DFT results

ordered Mg0.5Zn0.5O (P-4m2, #115)
functional: PBE
Voigt–Reuss–Hill shear modulus: 43.83 GPa
Hill-averaged Young's modulus: 117.3 GPa
mixing energy relative to ZnO and MgO in the F-43m structure: -13.12 meV per atom

Nb3HfO8 (Pmmm, #47)
functional: PBEsol
calculated band gap Eg: 0.00 eV

TaMoN2 (P63/mmc), (11-20) surface, 7.3 Å film
functional: PBE
D(E) averaged from about 0.2 eV below to about 0.2 eV above EF: 0.639 states/eV per atom

2H-MoTe2 (P63/mmc), Ta substituting for Mo, under +1% of biaxial strain in the (0001) plane, 1 in 8
functional: rev-vdW-DF2
calculated widest gap in the density of states around EF: 0.505 eV
calculated E_gap (HOMO-LUMO): 0.000 eV
measured: undoped MoTe2 (2H, P63/mmc): band gap 1.0 eV (indirect, bulk)

PtHfGe2(100) slab (Pmn21, #31), t_film = 3.9 Å
functional: r2SCAN
remark: doubtful: it includes the strain energy of another functional's geometry
surface formation energy: 1.26 J/m²

lead selenite (PbSeO3) (P21/m, #11), (001) slab, t_film = 12.8 Å
functional: LDA
EA: 2.97 eV

PbFCl-type zirconium oxysulfide(100) slab, t_film = 5.4 Å
functional: r2SCAN
ionisation energy: 5.91 eV

AgTe3 (Im-3m)
functional: MACE-MPA-0 (machine-learned potential)
formation enthalpy: -0.07 eV/atom

InAl5N6 (P3m1), C substituting for N (site 4 of 6), 16.7% C
functional: HSE06
calculated widest gap in the density of states around EF: 1.042 eV
calculated E_gap (HOMO-LUMO): 0.000 eV

cobalt (Co) (Fd-3m, #227)
functional: PBEsol
V/N: 10.9 Å³ per atom
measured: Co (Fm-3m): volume 11.13 Å³/atom (diffraction)

Cs6TeSF2 (Fm-3m, #225)
functional: PBE0@PBE
calculated band gap Eg: 3.49 eV

Hf2P2S(10-11) slab (P-3m1, #164), t_film = 12.4 Å
functional: PBE
surface formation energy: -0.31 J/m²

ordered GeSe0.5Te0.5(010) slab (Cm, #8), t_film = 6.1 Å
functional: r2SCAN
calculated band gap Eg: 0.93 eV

Ta2Be (I4/mcm, #140)
functional: PBEsol
a-axis length: 5.994 Å
lattice parameter c: 4.846 Å
measured: a = 5.99, c = 4.85 Å (CuAl2 type)

ordered GaP0.75As0.25 (P-4m2, #115), silicon-on-gallium substitution (Si_Ga) (next to 4 P), 1/16 substitution
functional: RPBE
calculated widest gap in the density of states around EF: 1.144 eV
calculated E_gap (HOMO-LUMO): 0.000 eV
measured: GaP0.75As0.25 (alloy, F-43m): band gap 2.12 eV (300 K, indirect, single-crystal epitaxial film, optical measurement)

Y2CSe(11-20) slab (R-3m, #166), t_film = 7.4 Å
functional: PBE
EA: 2.53 eV

tetragonal gamma-lithium aluminate(001) slab, t_film = 9.4 Å
functional: PBEsol+D3(BJ)
calculated band gap Eg: 3.83 eV

SnLi2N2(11-20) slab (P-3m1, #164), t_film = 4.9 Å
functional: PBEsol
surface formation energy: 1.63 J/m²

Cu5Pt(10-10) slab (P-3m1, #164), t_film = 6.8 Å
functional: r2SCAN
WF: 4.73 eV

hexagonal ReB2 (P63/mmc), Ga substituting for B, 1 in 16
functional: PBEsol
D(E) averaged from about 0.4 eV below to about 0.4 eV above EF: 0.216 states/eV per atom

AlCuCo(110) slab (I4mm, #107), t_film = 8.0 Å
functional: PBEsol
average nearest-neighbour interatomic distance: 2.391 Å
z_max − z_min of the slab's atomic positions: 6.211 Å
minimum interatomic distance: 2.324 Å

ZB indium phosphide(110) slab, t_film = 16.6 Å
functional: PBE
ionisation energy: 5.04 eV
measured: ionisation energy 5.69 eV ((110) face, photothreshold)

trinickel silicide (Ni3Si) (Pm-3m, #221)
functional: PBEsol
remark: doubtful
D(E) averaged from about 0.4 eV below to about 0.4 eV above EF: 0.496 states/eV per atom

MgSi2 (R-3m, #166), neutral oxygen in an interstitial position (O_i), supercell size: 48 atoms
functional: revPBE+D3(BJ)
D(E) averaged from about 0.4 eV below to about 0.4 eV above EF: 0.210 states/eV per atom